Computed values

ScPS₄, neutral vacancy on the S sublattice (site 4 of 4) in a sheet, 36-atom supercell by N12-SX => theoretical widest gap near the Fermi level 2.622 eV, theoretical gap between filled and empty levels 2.622 eV
LaPtPdAl₂ [P4/nmm, no. 129] by PET-MAD-S 1.6 (machine-learned potential) (remark: without LO-TO splitting) => highest zone-center phonon frequency 280 cm⁻¹
K₂PdF₄(1 1 0) surface [C2/m, no. 12], film thickness 15.0 Å by PBEsol => ionization potential 4.62 eV
Ni5GeSi [P4/mmm], Bi substituting for Ge, 1 in 4 by r²SCAN+SOC (remark: doubtful: it includes the strain energy of another functional's geometry) => substitution energy 2.10 eV
layered perovskite Sr₂RuO₄, Cl atom occupying an O lattice site (next to 2 Ru), with 12.5% chlorine by PBEsol+DMFT => largest lasting moment of a d shell in the paramagnet 0.471 μB, largest instantaneous moment of a d shell 1.484 μB
Sc₂NiAs [Amm2, no. 38] by r²SCAN+rVV10 => formation energy -1.02 eV per atom
ordered CdS₀.₅Te₀.₅(112̄0) surface [R3m, no. 160], film thickness 4.4 Å by r2SCAN => surface energy 0.24 J/m²
La₃P₂S [P3̄m1, no. 164] by PBEsol => volume 26.0 Å³ per atom
Y₂BiTe [R3̄m, no. 166] by PBEsol => lowest optical phonon at the zone centre (negative if imaginary) 105.7 cm⁻¹
Ta2NbP [Cmcm] by PBEsol => formation energy -0.66 eV per atom
BeZn3S2Se2 [R3m] by PBEsol => elastic constant C13 42.98 GPa, elastic constant C33 146.0 GPa, elastic constant C44 30.89 GPa, Poisson's ratio (Hill average) 0.294, longitudinal speed of sound in a polycrystal 5.170 km/s, transverse speed of sound in a polycrystal 2.790 km/s
NdCuAl3 [I4mm], (100) surface, 6.3 Å film by PBEsol => surface energy 1.46 J/m²
ordered InSe₀.₅S₀.₅(1 0 0) surface [P2/m, no. 10], film thickness 9.3 Å by optPBE-vdW => work function 5.15 eV
Cr₂Co₃Ni₃ [Fmmm, no. 69] by PBEsol (remark: doubtful) => mean distance from Co to its 12 nearest neighbours 2.457 Å
Pd2Sn [P-62m] by PBEsol => volume 16.6 Å³ per atom
rhombohedral BaBiO₃, Mo atom occupying a Bi lattice site (site 2 of 2), 1 out of 6 by HSE06 (remark: doubtful: it includes the strain energy of another functional's geometry) => substitution energy -4.30 eV
TaNb5Ru6 [Immm], (001) surface, 12.6 Å film by BEEF-vdW (remark: doubtful: it includes the strain energy of another functional's geometry) => surface energy 2.54 J/m²
Sc₂MnC₂(0 0 1) surface [C2/m, no. 12], film thickness 10.8 Å by HSE06 => theoretical band gap 0.00 eV
orthorhombic-I HfO₂(0 1 0) surface [Pbca, no. 61], film thickness 10.0 Å by HISS+SOC => ionization potential 8.80 eV
Cd5STe4 [R3m], (11-20) surface, 4.5 Å film by LDA (remark: doubtful: it includes the strain energy of another functional's geometry) => surface energy 0.29 J/m²
beta-Sn [I41/amd] by r2SCAN => volume 27.6 Å³ per atom [expt.: volume 27.05 Å³/atom (diffraction)]
ordered Zr₀.₅Ti₁.₅N [Amm2, no. 38] by PBEsol => density of states within about 0.4 eV of the Fermi level 0.534 states/eV per atom
Rb₂AgVSe₄(1 0 0) surface [Fddd, no. 70], film thickness 7.4 Å by HSE06 => largest spin moment on one atom 2.358 μB
Au₂Zn₂In(1 0 0) surface [P4/mbm, no. 127], film thickness 7.8 Å by SG4 (remark: doubtful: it includes the strain energy of another functional's geometry) => surface energy 0.89 J/m²